Computed values

crystal & symmetry & case & lab value & functional & remark & result \\
\hline
Ni$_{2}$W & Immm & - & - & SevenNet-0 (machine-learned potential) & without LO-TO splitting & highest zone-center phonon 218 cm⁻¹ \\
N$_{4}$Sc$_{2}$SnZn & Pm & - & - & MACE-MPA-0+D3(BJ) (machine-learned potential) & - & formation energy -0.91 eV per atom \\
Ge$_{2}$HfN$_{8}$Si$_{3}$ & R$\bar{3}$m & - & - & PBEsol & - & bulk modulus 244 GPa \\
AlB$_{2}$GaN$_{4}$ & R3m & at 3 GPa & - & r2SCAN & without LO-TO splitting & highest zone-center phonon 1173 cm⁻¹ \\
HfMoN2 & Pnnm & - & - & PET-MAD-S 1.6 (machine-learned potential) & - & shear modulus (Hill average) 171.6 GPa; Young's modulus (Hill average) 432.5 GPa; Poisson's ratio (Hill average) 0.260; longitudinal speed of sound in a polycrystal 6.813 km/s; transverse speed of sound in a polycrystal 3.878 km/s; elastic Debye temperature 577.0 K \\
OSe$_{2}$VY & C2/m & at 10 GPa & - & HISS & - & largest spin moment on one atom 1.881 μB \\
EuGe$_{2}$Ir & R$\bar{3}$m & - & - & PBEsol & - & magnetic moment 1.67 μB per atom \\
Cs$_{3}$O$_{2}$PS$_{2}$ & Imm2 & - & - & PBEsol & without LO-TO splitting & highest zone-center phonon 1045 cm⁻¹ \\
Co$_{6}$LuScTi$_{4}$ & I4/mmm & at 5 GPa & - & rVV10 & - & magnetic moment 0.32 μB per atom \\
LaS$_{2}$Sc & R$\bar{3}$m & on the lattice of LaYS2 & - & PBEsol+SOC & - & density of states within about 0.2 eV of the Fermi level 0.614 states/eV per atom; mean Fermi velocity 5.086 10⁵ m/s \\
Co$_{3}$Ga$_{4}$Mn & P4/mmm & +2% uniaxial strain along [001] & - & r2SCAN & - & density of states within about 0.2 eV of the Fermi level 0.491 states/eV per atom; spin polarisation near the Fermi level 10.98 %; largest spin moment on one atom 3.274 μB; energy relative to the unstrained cell 6.143 meV/atom; uniaxial stress, positive in tension -1.498 GPa \\
open-framework Si (Si24) & Cmcm & - & Si (diamond cubic, Fd-3m): highest zone-centre phonon 520 cm⁻¹ (single crystal, micro-Raman) & r2SCAN & without LO-TO splitting & highest zone-center phonon 536 cm⁻¹ \\
Fe$_{5}$Mn$_{3}$ & R32 & - & - & MEAM (force field) & - & volume 12.2 Å³ per atom \\
CrMn$_{2}$Ni & Fm$\bar{3}$m & - & - & WC & doubtful & density of states within about 0.2 eV of the Fermi level 1.084 states/eV per atom; mean Fermi velocity 2.757 10⁵ m/s; spin polarisation near the Fermi level -17.65 %; largest spin moment on one atom 3.364 μB \\
2H-Se$_{2}$W & - & - & band gap 1.3 eV (2H, time-resolved ARPES) & HSE06+D3(BJ) & - & theoretical band gap 1.49 eV \\
CdKNaTe$_{2}$ & I$\bar{4}$m2 & - & - & SCAN+rVV10 & - & electron effective mass 0.17 electron masses \\
1T-HfSe$_{2}$ & P$\bar{3}$m1 & -1.5% uniaxial strain along [11-20], other dimensions held & unstrained HfSe2 (CdI2 type, P-3m1): band gap 1.13 eV (indirect, optical absorption) & r2SCAN+D3(BJ) & doubtful: two programs disagree under rev-vdW-DF2 & theoretical band gap 0.62 eV \\
Hf4InGeN2 & P-6m2 & on the lattice of Hf4InSnN2 & - & BEEF-vdW & - & density of states within about 0.2 eV of the Fermi level 0.390 states/eV per atom \\
InSiTe$_{3}$ & P$\bar{3}$1m & - & - & TASK & - & theoretical band gap 1.12 eV \\
In$_{3}$Pd$_{2}$Pt & P4/mmm & - & - & SG4 & - & formation energy -0.50 eV per atom \\
MgMn4Sn & F-43m & - & - & MACE-MPA-0 (machine-learned potential) & - & volume 14.4 Å³ per atom \\
CoMn & Pmma & +0.5% biaxial strain in the (001) plane & - & optB88-vdW & - & volume 10.4 Å³ per atom \\
Au$_{6}$In$_{3}$Nb$_{2}$Ta & Cmmm & - & - & PBEsol & - & elastic Debye temperature 200.9 K \\
AuLa$_{2}$Rh & R3m & - & - & r2SCAN & - & volume 27.9 Å³ per atom \\